Crystal, Space group, Case, Method, Remark, Result, experiment
RaGa2Br6, "R3, no. 146", -, LAK, -, reciprocal of the direction-averaged inverse hole effective mass 2.350 m0, -
LuAl2Si2, "P-3m1, no. 164", (0001)-plane biaxial strain: +1.6%, hybrid DFT (HSE06), -, cell volume per atom 19.8 Å3/atom, -
WGe, "P213, no. 198", "uniaxially strained by -4.5% along [111], zero transverse strain", SevenNet-l3i5 (machine-learned potential), -, min. optical phonon freq. at Γ (imag. as negative) 66.76 cm^-1, -
Al4GeO8, "C2/m, no. 12", -, DFT (r2SCAN), -, ε(0) 8.3, -
CaAl2C2, "P-3m1, no. 164", -, PET-MAD-S 1.6 (machine-learned potential), -, cell volume per atom 13.1 Å3/atom, -
Mg6Ti2NbPb3, "C2/m, no. 12", -, hybrid DFT (HSE06), -, theoretical energy band gap 0.00 eV, -
Ta3NbCr2, P4/mmm, on the lattice of Ta3NbMo2, hybrid DFT (HSE06), -, density of states within about 0.2 eV of the Fermi energy 0.901 states/eV per atom, -
D019 Ni3Sn, -, [1-100] axis strained uniaxially by -2.4%, hybrid DFT (HSE06), -, density of states within about 0.2 eV of the Fermi energy 0.318 states/eV per atom; energy difference ΔE with respect to the unstrained lattice 5.287 meV/atom; stress along the uniaxial loading direction (positive for tension) -5.706 GPa, -
ordered AlP0.5As0.25Sb0.25, "P-42m, no. 111", -, DFT (PBEsol), -, reciprocal of the direction-averaged inverse hole effective mass 0.253 m0; Hill-averaged shear modulus G_H 38.64 GPa; polycrystalline Young's modulus (Hill) 98.49 GPa; c11 108.3 GPa; c12 55.35 GPa, -
scheelite-type LuVO4, I41/a, -, DFT (r2SCAN), without LO-TO splitting, highest Γ-point phonon frequency 843 cm^-1, highest zone-centre phonon = 830 cm⁻¹ (Raman)
MnFePtGa, "F-43m, no. 216", -, BLYP, -, ΔH_f -0.20 eV atom⁻¹, -
LaAg4, "I4/mmm, no. 139", -, HSE12, -, density of states within about 0.2 eV of the Fermi energy 0.380 states/eV per atom, -
VFeIrPt, Pmmm, -, DFT (r2SCAN), doubtful, bulk modulus B 238 GPa, -
chalcopyrite copper gallium selenide, -, -, DFT (r2SCAN), -, min. optical phonon freq. at Γ (imag. as negative) 65.51 cm^-1; direction-averaged lattice contribution to the thermal conductivity at 300 K 8.610 W/mK; lattice contribution to the thermal conductivity normal to the c axis at 300 K 8.243 W/mK; lattice thermal conductivity in the c direction at 300 K 9.345 W/mK; mean κ_lat of the monoisotopic crystal at T = 300 K 8.686 W/mK, -
FrBe2BO3F2, "R32, no. 155", -, DFT (PBEsol), without LO-TO splitting, highest Γ-point phonon frequency 1280 cm^-1, -
In5AlAs6, "P3m1, no. 156", [1-100] axis strained uniaxially by -1.5%, hybrid DFT (HSE06), -, cell volume per atom 27.3 Å3/atom, -